According to r²SCAN, YZrN₂ [R3̄m] has an enthalpy of formation of -1.97 eV per atom.

According to r²SCAN, WReFe [P3m1] has an enthalpy of formation of 0.04 eV per atom.

According to r²SCAN, Rh₂IrZnAl₂ [Amm2] has an enthalpy of formation of -0.93 eV per atom.

At the r2SCAN+rVV10 level, silver monoxide (AgO) [C2/c] shows an enthalpy of formation of -0.18 eV per atom. In experiments on Ag2O2 (P21/c), the formation enthalpy is -24.7 kJ/mol, or -0.064 eV/atom (298 K).

According to r2SCAN+rVV10, Lu(IO₃)(OH)₂ [P1] has an enthalpy of formation of -1.55 eV per atom.

According to r2SCAN+rVV10, Zr3Ir [I-42m] has an enthalpy of formation of -0.56 eV per atom.

According to r2SCAN+rVV10, Na₂SrBe₂H₈ [R3̄m] has an enthalpy of formation of -0.41 eV per atom.

At the r2SCAN+rVV10 level, Ba₃GeBr₂ [P3̄m1] shows an enthalpy of formation of -1.58 eV per atom.

According to r²SCAN, NaTl(IO3)2 [R3] has an enthalpy of formation of -0.74 eV per atom.

At the r²SCAN level, CaMg₂GaN₃ [Imm2] shows an enthalpy of formation of -0.86 eV per atom.

According to r²SCAN, SrCa₂PN [Cc] has an enthalpy of formation of -1.16 eV per atom.

According to GGA-PBEsol, NaBaPt₂P₂ [P6̄m2] has an enthalpy of formation of -0.76 eV per atom.

According to GGA-PBEsol, stannous monofluorophosphate (SnPO₃F) [Cc] has an enthalpy of formation of -2.09 eV per atom.

At the r²SCAN level, BiSbTe2 [P3m1] shows an enthalpy of formation of -0.19 eV per atom.

At the GGA-PBEsol level, Ta4PTe4 [P4/mcc] shows an enthalpy of formation of -0.52 eV per atom.

At the r2SCAN+D4 level, LiCd₂Cl₅ [P3m1] shows an enthalpy of formation of -1.57 eV per atom.

At the r2SCAN+U level, spinel-like lithium cobaltate shows an enthalpy of formation of -1.70 eV per atom. When LiCoO2 (R-3m) is measured, the formation enthalpy is -678.1 kJ/mol (powder, 298 K, high-temperature oxide melt drop solution calorimetry).

At the r2SCAN+rVV10 level, RbTl₃Br₄ [Im3̄m] shows an enthalpy of formation of -1.21 eV per atom.

According to r²SCAN, Sr₂(BN₂)(N₃) [R3̄m] has an enthalpy of formation of -0.81 eV per atom.

At the GGA-PBEsol level, CaAu₂ [P6/mmm] shows an enthalpy of formation of -0.66 eV per atom.

At the r²SCAN level, BaCeNi₂P₂ [P3̄m1] shows an enthalpy of formation of -1.09 eV per atom.

According to GGA-PBEsol, CaAuZnP₂ [P3m1] has an enthalpy of formation of -0.56 eV per atom.

At the GGA-PBE level, TlCuSe [P4/nmm] shows an enthalpy of formation of -0.23 eV per atom. As measured, it has a formation enthalpy of -81.37 kJ/mol (298 K, EMF).

At the r2SCAN+rVV10 level, lithium hexafluoroarsenate(V) (LiAsF₆) [Fm3̄m] shows an enthalpy of formation of -2.60 eV per atom.